- In6S7 (space group P21/m): MACE-MPA-0 (machine-learned potential) average volume per atom 24.1 Å^3/atom; vs observed: volume = 22.86 Å³/atom (diffraction)